DFT results

- TiBi (P63/mmc), started as P63/mmc: GGA-PBEsol electronic density of states near the Fermi level (within about 0.2 eV) 0.833 states/eV per atom, energy relative to the CsCl-type phase -80.19 meV atom⁻¹
- rock-salt PbSe (Fm-3m), external pressure of 2 GPa: GGA-PBEsol average volume per atom 27 Å³ per atom [measured: PbSe (Fm-3m) at ambient pressure: volume 28.45 Å³/atom (120 K, diffraction)]
- Hf<sub>2</sub>ZrCo (Cmc2<sub>1</sub>), -0.8% strain applied along the [100] axis: HSE06 hybrid DFT calculated E<sub>g</sub> 0.0 eV
- baddeleyite-type TiO<sub>2</sub>, +1% strain applied along the [010] axis: r2SCAN meta-GGA hole effective mass (harmonic mean over directions) 1.290 m₀, strain energy 0.849 meV atom⁻¹, uniaxial stress (tension positive) 3.015 GPa [measured: unstrained TiO2 (anatase, I41/amd): hole mass 0.8 m_e (298 K)]
- SnNb2O6 (C2/c): GGA-PBEsol average volume per atom 13 Å³ per atom [measured: volume 12.87 Å³/atom (diffraction)]
- YC (Cmcm), on the lattice of YB: DFT-LDA electronic density of states near the Fermi level (within about 0.2 eV) 0.477 states/eV per atom, average band velocity magnitude at E<sub>F</sub> 4.621 10⁵ m/s
- AgCr<sub>4</sub>MnSe<sub>8</sub> (F-43m), -2.4% (001) biaxial strain, out-of-plane dimension fixed: GGA-PBEsol magnetization M 1.1 Bohr magnetons per atom
- Ba<sub>2</sub>Au<sub>4</sub>Sn<sub>2</sub>SeS<sub>5</sub>Te<sub>2</sub> (P1), using the Ba<sub>2</sub>Ag<sub>4</sub>Sn<sub>2</sub>SeS<sub>5</sub>Te<sub>2</sub> cell parameters: r2SCAN meta-GGA calculated smallest valence-to-conduction band gap at the same k-point 0.533 eV